{"compound": "Hf2Co3NiSi4", "space_group": "C222", "method": "WC", "remark": "doubtful: it includes the strain energy of another functional's geometry", "formation enthalpy [eV per atom]": -0.80}
{"compound": "CBr3F (tribromofluoromethane)", "space_group": "No. 62", "system": "3 GPa", "method": "r²SCAN+D3(BJ)", "remark": "doubtful", "electron effective mass m* [m₀]": 2.88}
{"compound": "Ca2Au2Cu3", "space_group": "No. 12", "method": "BEEF-vdW", "V/N [Å³ per atom]": 20.2}
{"compound": "LiZrNiIn", "space_group": "P4/nmm", "method": "MACE-MPA-0 (machine-learned potential)", "VRH shear modulus G [GPa]": 36.68, "Young's modulus (Voigt–Reuss–Hill average) [GPa]": 94.36, "c11 [GPa]": 134.6, "c12 [GPa]": 22.84, "c13 [GPa]": 56.51, "c33 [GPa]": 124.5}
{"compound": "GaBiS2", "space_group": "C2/c", "method": "MACE-MPA-0 (machine-learned potential)", "remark": "doubtful: this method may have relaxed the cell to another structure than the given one", "K0 [GPa]": 73}
{"compound": "NiAgAl2", "space_group": "No. 44", "method": "r²SCAN+rVV10", "remark": "doubtful: it includes the strain energy of another functional's geometry", "formation enthalpy [eV per atom]": -0.19}
{"compound": "Re2CrMn3", "space_group": "R-3m", "method": "DFT-PBEsol", "crystallographic density Dx [g/cm3]": 13.91, "avg. NN distance rNN [angstrom]": 2.442, "a [angstrom]": 4.651, "unit-cell edge length c [angstrom]": 11.26, "average of the 16 shortest interatomic distances from the Re site [angstrom]": 2.747}
{"compound": "Y2AuCd", "space_group": "No. 225", "method": "PET-MAD-S 1.6 (machine-learned potential)", "VRH shear modulus G [GPa]": 26.61, "Young's modulus (Voigt–Reuss–Hill average) [GPa]": 70.88, "c11 [GPa]": 95.57, "c12 [GPa]": 57.40, "c44 [GPa]": 33.25, "Hill-averaged Poisson ratio": 0.332}
{"compound": "rutile tungsten dioxide", "system": "3 GPa", "method": "DFT (LDA)", "V/N [Å³ per atom]": 10.7, "expt.": "WO2 (P21/c) at ambient pressure: volume 11.09 Å³/atom (diffraction)"}
{"compound": "Co3N2", "space_group": "No. 139", "method": "DFT-PBEsol", "V/N [Å³ per atom]": 8.7}
{"compound": "HfNbS4", "space_group": "No. 10", "method": "LAK", "remark": "doubtful: it includes the strain energy of another functional's geometry", "formation enthalpy [eV per atom]": -1.44}
{"compound": "RhNiCu2Al4", "space_group": "No. 71", "method": "SevenNet-l3i5 (machine-learned potential)", "V/N [Å³ per atom]": 13.1}
{"compound": "MgMo5S8", "space_group": "No. 216", "method": "DFT (r2SCAN)", "calculated electronic band gap [eV]": 0.29}
{"compound": "Ti3Rh2Cu2Al", "space_group": "Pmm2", "system": "+0.8% biaxial strain in the (001) plane", "method": "DFT-PBEsol", "optical reflectivity at a wavelength of 589 nm [%]": 54.42, "index of refraction at 589 nm": 3.087, "extinction coefficient at 589 nm": 3.223, "index of refraction at 193 nm": 1.294, "extinction coefficient at 193 nm": 2.063}
{"compound": "UCd2P2O10", "space_group": "No. 12", "method": "PBEsol+SOC", "hole effective mass (harmonic mean over directions) [m₀]": 1.703}
{"compound": "FeCl2F6", "space_group": "No. 148", "system": "4.5 GPa", "method": "rev-vdW-DF2", "V/N [Å³ per atom]": 12.9}
{"compound": "BaSnCuSe3", "space_group": "P21/m", "method": "DFT (r2SCAN)", "V/N [Å³ per atom]": 27.2}
{"compound": "Ba4AgAu2Bi", "space_group": "R-3m", "method": "hybrid DFT (HSE06)", "calculated electronic band gap [eV]": 0.00}
{"compound": "SrCaCu2As2", "space_group": "No. 164", "system": "-0.75% uniaxial deformation along [0001]", "method": "rMS-RPBEl", "remark": "doubtful: the gap is so narrow that the bands may be crossed or inverted", "calculated electronic band gap [eV]": 0.02}
{"compound": "Co3Ni2", "space_group": "No. 123", "method": "PET-OMat-S (machine-learned potential)", "c44 [GPa]": 135.1, "Hill-averaged Poisson ratio": 0.279, "longitudinal wave velocity of the polycrystalline aggregate [km/s]": 5.847, "polycrystalline transverse sound velocity [km/s]": 3.240, "Debye temperature from elastic wave velocities [K]": 485.7}
{"compound": "CdHgZnS3", "space_group": "P3m1", "method": "DFT-PBEsol", "Debye temperature from elastic wave velocities [K]": 220.2}
{"compound": "Sc4Ni6SnGe3", "space_group": "No. 6", "system": "1.5 GPa", "method": "DFT-PBEsol", "electronic density of states near the Fermi level (within about 0.4 eV) [states/eV per atom]": 0.641}
{"compound": "alpha-cesium lead bromide", "system": "-3% uniaxial deformation along [001]", "method": "DFT-PBEsol", "electron effective mass m* [m₀]": 0.18}
{"compound": "AuInS2", "space_group": "No. 84", "system": "under biaxial strain of +0.5% in the (001) plane", "method": "hybrid DFT (HSE06)", "electron effective mass m* [m₀]": 1.18}
{"compound": "LiBC4N4 (lithium tetracyanoborate)", "space_group": "No. 215", "method": "DFT-PBEsol", "VRH shear modulus G [GPa]": 5.47, "Young's modulus (Voigt–Reuss–Hill average) [GPa]": 15.44, "c11 [GPa]": 33.01, "c12 [GPa]": 26.97, "c44 [GPa]": 8.14}
{"compound": "Fe2Pt3Co7", "space_group": "No. 12", "method": "SevenNet-l3i5 (machine-learned potential)", "VRH shear modulus G [GPa]": 100.8, "Young's modulus (Voigt–Reuss–Hill average) [GPa]": 266.3, "Hill-averaged Poisson ratio": 0.321, "longitudinal wave velocity of the polycrystalline aggregate [km/s]": 5.525, "polycrystalline transverse sound velocity [km/s]": 2.835, "Debye temperature from elastic wave velocities [K]": 410.2}
{"compound": "Ru2Co5Ni", "space_group": "No. 139", "method": "DFT (LDA)", "remark": "without LO-TO splitting", "highest-frequency Γ mode without LO–TO splitting [cm⁻¹]": 298}
{"compound": "Sc4Bi3S", "space_group": "No. 65", "method": "BEEF-vdW", "V/N [Å³ per atom]": 25.4}
{"compound": "C2H5O3Re", "space_group": "P21/c", "system": "at 3 GPa", "method": "rVV10", "V/N [Å³ per atom]": 9.3, "expt.": "C2H5O3Re (P21/c) at ambient pressure: volume 11.16 Å³/atom (150 K, diffraction)"}
{"compound": "Pt2Mo-type VNi2", "space_group": "Immm", "method": "DFT (r2SCAN)", "a [angstrom]": 2.503, "b [angstrom]": 3.531, "unit-cell edge length c [angstrom]": 7.537, "crystallographic density Dx [g/cm3]": 8.394, "avg. NN distance rNN [angstrom]": 2.494, "minimum first-shell coordination distance d_min of V [angstrom]": 2.501, "expt.": "a = 2.559, b = 3.549, c = 7.641 Å (diffraction, on the paper's own axes)"}
{"compound": "BaAl4O7", "space_group": "C2/c", "method": "hybrid DFT (HSE06)", "calculated electronic band gap [eV]": 5.44}
{"compound": "Zr5Te4", "space_group": "No. 87", "system": "under biaxial strain of -1.5% in the (001) plane", "method": "DFT (r2SCAN)", "out-of-plane strain ε⊥ for the (001) orientation [%]": 1.151}